First-principles data

1. Rh2Si [Pnma], (001) surface, outer planes as cut: Rh/Rh/Si/Rh at depths of 0.0/1.0/1.3/2.0 Å, axes: 5.5 × 3.9 × 7.4 Å: optB88-vdW//rev-vdW-DF2 (remark: not checked against measurements) E_vac − EF 4.6 eV
2. Pd-substituted Ru(0001) with 25% Pd in the first atomic layer: RPBE (remark: the added element's arrangement is assumed) E_vac − EF 4.8 eV
3. copper dialuminide [I4/mcm, no. 140], (111) face, outer planes as cut: Cu2/Al/Al2/Al at depths of 0.0/0.2/0.8/1.4 Å, axes: 6.0 × 6.0 × 4.9 Å: optB88-vdW//rev-vdW-DF2 (remark: not checked against measurements) E_vac − EF 4.5 eV
4. pentamolybdenum trisilicide [I4/mcm, no. 140], (110) face, outer planes as cut: Mo2/Mo2Si2/Mo2/Si at depths of 0.0/1.4/2.7/3.6 Å, axes: 9.7 × 9.7 × 4.9 Å: rev-vdW-DF2 (remark: not checked against measurements) E_vac − EF 4.1 eV
5. ZrAl3 [I4/mmm], (112) surface, outer planes as cut: Al2/AlZr/Al2/AlZr at depths of 0.0/0.7/1.3/2.0 Å, axes: 4.0 × 4.0 × 17.3 Å: RPBE//rev-vdW-DF2 (remark: not checked against measurements) E_vac − EF 4.1 eV; vs experiment: ZrAl3 (phase not stated): work function = 3.31 eV (1400 K, approximate)
6. Mo3Al [Pm-3n], (100) surface, outer planes as cut: Mo/AlMo2/Mo/AlMo2 at depths of 0.0/1.2/2.5/3.7 Å: rev-vdW-DF2 (remark: not checked against measurements) E_vac − EF 4.3 eV
7. nickel monoaluminide [Pm-3m, no. 221], (2 -1 1) surface plane, unreconstructed, vicinal to Al-ended (100), third lowest-energy edge termination in PBEsol at midway chemical potentials, whose least coordinated atom is Al with 4 neighbours, with 1 more Al atom per period than the crystal and its terraces would have: r²SCAN+rVV10 on rescaled PBEsol geometries (remark: not checked against measurements) E_vac − EF 4.5 eV
8. Sb-substituted Cu(100) with 25% Sb in the first atomic layer: r²SCAN+rVV10 (remark: the added element's arrangement is assumed) E_vac − EF 4.5 eV
9. aluminum [Fm-3m, no. 225], brittle cleavage along a (111) sheet of Re solutes occupying Al lattice sites, rhenium sheet concentration 3.63/nm², equivalent to 1 in every 4 primitive planar cells, neutral supercell, split at an interlayer distance of 2.30 Å and then relaxed, Re on the exposed face: DFT-r2SCAN E_vac − EF (of the face with Re) 4.3 eV
10. cobalt disilicide, (331) face, structure: fluorite (C1), reconstruction: none, vicinal to: (111), terrace termination: full Si-Co-Si layer, edge termination: third lowest in PBEsol energy at mid-range μ, least coordinated atom: Co (CN 4), Si deficiency relative to bulk and terraces: 1 per period: r²SCAN+rVV10 on rescaled PBEsol geometries (remark: not checked against measurements; run without spin, though a magnetic state lies lower) E_vac − EF 4.7 eV
11. iridium [Fm-3m, no. 225], (7 -1 1) surface plane, off-cut from (100), not reconstructed: LDA on rescaled PBEsol geometries (remark: not checked against measurements) E_vac − EF 5.8 eV
12. nickel monosilicide [Pnma, no. 62], (102) face, outer planes as cut: Ni/Si/Ni/Ni at depths of 0.0/0.1/0.6/1.3 Å, axes: 5.2 × 3.4 × 5.6 Å: optB88-vdW//rev-vdW-DF2 (remark: not checked against measurements) E_vac − EF 4.6 eV; vs experiment: NiSi (Pnma): work function = 4.7 eV
13. iridium monosilicide [Pnma, no. 62], (101) face, outer planes as cut: Si/Si/Si/Si at depths of 0.0/0.5/1.5/2.1 Å, axes: 5.6 × 3.3 × 6.3 Å: RPBE//rev-vdW-DF2 (remark: not checked against measurements; the surface reconstructs far from this termination) E_vac − EF 4.6 eV; vs experiment: IrSi (Pnma): work function = 5.08 eV (photoemission in UHV)
14. tantalum disilicide [P6422, no. 181], (10-11) face, outer planes as cut: TaSi/Ta/TaSi/Si at depths of 0.0/0.6/1.2/1.7 Å: RPBE//rev-vdW-DF2 (remark: not checked against measurements) E_vac − EF 3.9 eV; vs experiment: TaSi2 (P6222): work function = 4.71 eV (298 K)
15. ruthenium aluminide [Pm-3m, no. 221], (201) face, unreconstructed, vicinal to Al-ended (100), second lowest-energy edge termination in PBEsol at midway chemical potentials, whose least coordinated atom is Al with 8 neighbours, with 0.5 fewer Al atoms per period than the crystal and its terraces would have: RPBE on rescaled PBEsol geometries (remark: not checked against measurements) E_vac − EF 4.2 eV
16. dinickel silicide [Pnma, no. 62], (011) face, outer planes as cut: Si2/Si2/Ni2/Ni2 at depths of 0.0/0.9/1.1/1.9 Å, axes: 5.0 × 3.7 × 7.0 Å: optB88-vdW//rev-vdW-DF2 (remark: not checked against measurements) E_vac − EF 5.0 eV; vs experiment: Ni2Si (Pnma): work function = 4.79 eV (polycrystal)